DFT results

[hybrid DFT (HSE06)] ZnCdSSe [P-4m2, no. 115], fixed MgZnSSe cell: theoretical band gap = 2.3 eV [experiment: Cd0.5Zn0.5S0.5Se0.5 (wurtzite, P63mc): band gap 2.45 eV (film, 300 K, optical transmission)]
[hybrid DFT (HSE06)] cubic GaMn3 [Fm-3m, no. 225]: magnetic moment = 1.0 μB/atom [experiment: GaMn3 (cubic D0_3, Fm-3m): saturation moment per atom 0.133 μB (film, 300 K, on V-buffered MgO, possible atomic disorder)]
[HSEsol] Hf2Ti2O [P4/mmm]: volume = 16 Å³/atom
[PET-OMat-S (machine-learned potential)] KLi2As [Pmmn]: volume = 24 Å³/atom